Task: estimate the EAM (force field) result for Ta (I4/mmm).
Answer: volume per atom 17.4 Å3/atom
As measured, Ta (P-421m) has a volume of 18.44 Å³/atom (295 K, diffraction).